First-principles data

Q: What does HSE06 give for Cs2Ce2ScS6 (space group C2/m)?
A: The theoretical energy gap is 1.46 eV.

Task: estimate the GW (G0W0@r2SCAN) result for 2-MnP₄ (space group P1̄).
Answer: theoretical energy gap 0.78 eV
In the lab, MnP4 (monoclinic 8-layer (8L), C2/c) shows a band gap of 0.28 eV (single crystal, thermal gap, twice the resistivity activation energy, resistivity vs temperature).

Q: What does G0W0@r2SCAN, plus r2SCAN's shift by spin-orbit coupling give for ZnCo₂O₄ (space group Fd3̄m) (using the r2SCAN+U-optimized structure)?
A: The theoretical energy gap is 2.57 eV.
Experiment gives ZnCo2O4 (Fd-3m) an optical gap of 2.26 eV (film, optical transmission).

Task: estimate the HSE06 result for Sr₃NiRh₂O₉ (space group P3̄m1).
Answer: theoretical energy gap 0.55 eV

Task: estimate the r2SCAN result for La₄IrZn₃ (space group P4/mmm).
Answer: theoretical energy gap 0.00 eV

Q: What does HSE06 give for Cs₃Ag₂LaF₉ (space group P3̄m1)?
A: The theoretical energy gap is 0.38 eV.

Task: estimate the HSE06 result for NiZr6Br15 (space group Im-3m).
Answer: theoretical energy gap 0.26 eV

Task: estimate the HSE06 result for MnV2O4 (space group I41/a).
Answer: theoretical energy gap 2.79 eV